When NaGaTe2 (No. 140) is calculated with HSE06, the formation energy is -0.70 eV/atom.

When La16Pd15GeSb32 (No. 121) is calculated with r2SCAN, the volume is 26.0 Å³/atom.

When Ni15PdSi8O32 (C2/m) is calculated with r2SCAN+U, the formation energy is -2.00 eV/atom.

We ran r2SCAN on Fe2Co3Al (No. 164) (remark: 58% if the elements aren't told apart) and found that its share of the equilibrium shape on its main form of face is 32 %.

We ran the study of a defect (r2SCAN+rVV10, against HSE06's band edges) on the F interstitial in ordered Hg0.75Cd0.25Te (No. 215) and found that its defect's formation energy in mid-gap, under the growth that favours it is 1.34 eV and its interstitial's formation energy in mid-gap, from its element is -1.94 eV.

We ran AFQMC on the volume (against r2SCAN) on B20 OsSi and found that its correction by AFQMC to the volume is 0.4 %.

We ran r2SCAN+rVV10 on CuSbTe2 (No. 62) and found that its magnetic moment is 0.00 μB/atom.

We ran G0W0 with spin-orbit coupling on HgZn2Se3 (No. 9) and found that its theoretical band gap is 1.45 eV.

We ran the study of a defect (r2SCAN, against HSE06's band edges) on the Li interstitial in Zr3N4 (No. 62) and found that its defect's formation energy in mid-gap, under the growth that favours it is 1.31 eV and its interstitial's formation energy in mid-gap, from its element is -0.29 eV.

We ran r2SCAN+rVV10 on the (100) surface of Sr3Ir2O7 (P2/c) and found that its surface energy is 0.80 J/m2.

When a neutral O-site vacancy in scheelite-type AgReO4 is calculated with HSE06, the change of the net moment by a vacancy is 0.00 μB.

When the Li interstitial in anatase TiO2 (No. 141) is calculated with the study of a defect (r2SCAN, against HSE06's band edges), the defect's formation energy in mid-gap, under the growth that favours it is -1.64 eV and the interstitial's formation energy in mid-gap, from its element is -3.40 eV.

When the (20-1) surface plane of TlAuBr4 (No. 15) is calculated with r2SCAN+rVV10 (remark: may be polar), the surface energy is 0.27 J/m2.

We ran r2SCAN on Ba2AgO3 (Cmcm) and found that its bulk modulus is 79 GPa.

We ran r2SCAN on LiCuO (I4/mmm) and found that its volume is 11.2 Å³/atom. When it is measured, the volume is 11.50 Å³/atom (diffraction).

We ran r2SCAN on NiSbS (P213) and found that its shear modulus is 57 GPa and its Young's modulus is 144 GPa.